Simulation summary

| formula | symmetry | system | method | theoretical lowest direct band-gap energy E_dir [eV] | observed |
|---|---|---|---|---|---|
| In2GaAlAs4 | Cm | (010) surface, 8.4 Å film | MS2 | 1.360 | - |
| LiNbS3(11-20) slab | R-3 | 9.2-Å-thick slab | HSE06@PBE | 1.828 | - |
| ordered Mg0.5Zn0.5S0.5Se0.5(11-20) slab | P3m1 | 4.0-Å-thick slab | LDA | 2.957 | - |
| antifluorite Na2Se | Fm-3m | (110) surface, 19.4 Å film | HSE06@PBE | 2.842 | - |
| HfSiO4 | Cmmm | (010) surface, 13.1 Å film | PBE0@PBE | 4.260 | - |
| Y2Ni2SiTe(11-20) slab | R3m | 8.6-Å-thick slab | HSE06 | 0.536 | - |
| YNbO4 (yttrium orthoniobate) | P2/c | (001) slab, 10.5-Å-thick slab | PBE | 3.485 | bulk YNbO4 (C2/c): optical gap 4.4 eV (luminescence excitation spectrum) |
| MgSiN2 (magnesium silicon nitride) | P3m1 | (11-20) slab, 6.2-Å-thick slab | HSE06@PBE | 3.181 | MgSiN2 (Pna21): smallest direct gap 6.35 eV (film, optical transmittance) |
| HfSSe | P3m1 | atomically thin sheet, 1-layer | GLLB-SC | 2.492 | - |
| B3Al2As5(100) slab | C2 | 8.2-Å-thick slab | HSE06@PBE | 1.255 | - |
| chalcopyrite CGSe(110) slab | - | 5.9-Å-thick slab | LDA | 0.915 | bulk CuGaSe2 (chalcopyrite, I-42d): band gap 1.7 eV (direct) |
| ordered Al0.5In0.5N(110) slab | P4/mmm | 8.8-Å-thick slab | HSE06@PBE | 2.649 | Al0.5In0.5N (alloy, wurtzite, P63mc): optical gap 2.56 eV (film, sputtered on sapphire, degenerate n-type 10^20-10^21 cm-3, Burstein-Moss shifted) |